KNa2ZnH5 (#71), -1% equibiaxial strain in (001) by DFT-HSE06 => calculated minimum vertical band gap 2.942 eV
CuAlS2 (#194), uniaxial ε_[11-20] = +2.4%, ε_⊥ = 0 by r2SCANh => calculated minimum vertical band gap 2.644 eV; vs measured: unstrained CuAlS2 (chalcopyrite, I-42d): band gap = 3.5 eV
ordered CdS0.2Te0.8 (#160), -1.6% axial strain in the [1-100] direction by DFT-HSE06 => calculated minimum vertical band gap 1.079 eV, strain energy per atom 1.134 meV atom⁻¹, longitudinal stress in uniaxial tension (+) or compression (−) -0.672 GPa
MnAlGe (#107) by WC => calculated minimum vertical band gap 0.562 eV
ZnInAlS4 (I-4), +3% biaxial strain in the (100) plane by DFT-PBEsol => calculated minimum vertical band gap 1.963 eV
Ba2AgP (#160) by DFT-HSE06 => calculated minimum vertical band gap 1.470 eV
In3AlTe6 (Cm) by HSE06+D3(BJ) => calculated minimum vertical band gap 0.600 eV
α-V2O5, +1.5% equibiaxial strain in (100) by r2SCANh => calculated minimum vertical band gap 3.438 eV; vs measured: unstrained V2O5 (Pmmn): smallest direct gap = 2.3 eV (powder, diffuse reflectance)
LN-type ZnTiO3, -1.6% axial strain in the [1-100] direction by DFT-r2SCAN => calculated minimum vertical band gap 3.258 eV; vs measured: unstrained ZnTiO3 (R-3): band gap = 3.06 eV
CsRbSn2O3 (#166), -2.4% (10-10) biaxial strain, out-of-plane dimension fixed by DFT-HSE06 => calculated minimum vertical band gap 1.695 eV, strain energy per atom 5.567 meV atom⁻¹, average in-plane normal stress (+ tensile, − compressive) -1.544 GPa
SiCl3 (R-3), at 6 GPa by optPBE-vdW => calculated minimum vertical band gap 4.969 eV
SeOF2 (P1), at 3 GPa by B3LYP => calculated minimum vertical band gap 5.712 eV
GeSi5 (#119) by GW (G₀W₀@HSE06) => calculated minimum vertical band gap 1.324 eV
ordered BaMg2PSb0.5As0.5 (#107) by DFT-HSE06 => calculated minimum vertical band gap 1.761 eV
GaAl2P3 (C2221) by evGW0@r2SCAN => calculated minimum vertical band gap 2.252 eV
KBaSb (#129) by DFT-r2SCAN => calculated minimum vertical band gap 1.273 eV